compound	symmetry	system	measured	theory	remark	result
VCr₂AlO₆	R3, No. 146	point defect Sn_Al, site fraction 1/4	-	DFT-PBE	not the ground state	unit-cell edge length a 5.041 Å; unit-cell edge length c 13.67 Å; average of the 6 shortest interatomic distances from the doping site 2.084 Å; ΔV_atom/V_atom 3.103 %
hexagonal CsMgCl3	P63/mmc	(11-20) surface, 11.2 Å film	-	AM05	-	ionisation energy 6.55 eV
CoWP	Pnma, No. 62	-	-	vdW-DF	-	calculated energy band gap 0.00 eV
InSc₂N₃	P3m1, No. 156	-	-	DFT (LDA)	-	unit-cell edge length a 3.443 Å; unit-cell edge length c 8.339 Å
CsCdI₂Br	P4/mmm, No. 123	-	-	DFT-HSE06	-	calculated energy band gap 0.87 eV
ordered InTe₀.₅Se₀.₅	R3m, No. 160	-	-	DFT (LDA)	-	B0 27 GPa
antimony tribromide	R3̄, No. 148	ultrathin sheet, layer count 3	-	r²SCAN+D3(BJ)	-	calculated Eg (direct) 2.997 eV
alpha-stannous oxide	P4/nmm, No. 129	point defect P_O, site fraction 1/16	-	r²SCAN+rVV10	-	electronic density of states near the Fermi level (within about 0.4 eV) 0.098 states/eV per atom
Sr₂TiNbO₆	P4/mmm, No. 123	point defect Cᵢ⁰, 30-atom simulation cell, with respect to the elemental phases	-	DFT-PBE	doubtful: it includes the strain energy of another functional's geometry	formation energy E_f 4.73 eV
FeB-type titanium monosilicide	Pnma, No. 62	(100) slab, t_film = 6.5 Å	-	DFT-PBEsol	-	surface energy 2.57 J/m²
AgFeMo₂O₈	P2, No. 3	point defect V_O⁰ (site 1 of 4), simulation box of 24 atoms	-	DFT-HSE06	not the ground state; doubtful	calculated largest energy gap near the Fermi level 1.110 eV
MgZn3S4	Pmn21	(100) surface, 3.8 Å film	-	DFT-PBEsol	-	ionisation energy 6.36 eV
Ga₂AlAs₃	Imm2, No. 44	(100) slab, t_film = 10.2 Å	-	RPBE	-	ionisation energy 4.99 eV
rhombohedral GeSe	R3m	sheet, 3 layers	GeSe (orthorhombic (GeS-type, Pnma)): ionisation energy 5.47 eV (photoemission)	vdW-DF-C09	doubtful	ionisation energy 5.15 eV
Ga₃ScAl₂N₆	P31m, No. 157	(101̄0) slab, t_film = 4.9 Å	-	DFT-PBE	-	calculated Eg (direct) 1.651 eV
CoC₂N₂S₂	C2/m, No. 12	point defect C_Co⁰, simulation box of 28 atoms	undoped CoC2N2S2 (C2/m): band gap 3.2 eV (powder, diffuse reflectance)	DFT-HSE06	doubtful	calculated largest energy gap near the Fermi level 1.252 eV; calculated HOMO-LUMO gap 1.252 eV; total spin moment per cell 3 Bohr magnetons; largest on-site spin moment 0.941 Bohr magnetons
ordered Ga₀.₇₅Al₀.₂₅P₀.₅As₀.₅	Cm, No. 8	(010) slab, t_film = 8.0 Å	-	HSE06@PBE	-	ionisation energy 5.66 eV
half-Heusler MgPtSb	F4̄3m, No. 216	(110) slab, t_film = 11.2 Å	-	DFT-PBEsol	-	work function φ 4.16 eV
FeNiZnSn	P4mm, No. 99	-	-	WC	doubtful: it includes the strain energy of another functional's geometry	formation energy per atom 0.09 eV atom⁻¹
GaAlO₃	R3c, No. 161	(112̄0) slab, t_film = 4.9 Å	-	DFT (LDA)	-	surface energy 1.96 J/m²
MoRuP	P-62m	(10-10) surface, 10.5 Å film	-	r²SCAN+rVV10	doubtful: it includes the strain energy of another functional's geometry	surface energy 2.98 J/m²
WN	P63mc	(10-10) surface, 7.5 Å film	-	DFT-PBEsol	-	electronic density of states near the Fermi level (within about 0.4 eV) 0.579 states/eV per atom
diindium tritelluride	R3̄m, No. 166	point defect As_Te (6-fold site), site fraction 1/21	-	PBE+D3(BJ)	-	unit-cell edge length a 4.262 Å; unit-cell edge length c 27.85 Å; average of the 6 shortest interatomic distances from the doping site 2.928 Å; ΔV_atom/V_atom -1.634 %
ZrHf₂N₄	Pm, No. 6	point defect Fᵢ⁰, simulation box of 28 atoms	-	DFT-PBEsol	-	total spin moment per cell 1 Bohr magnetons; largest on-site spin moment 0.420 Bohr magnetons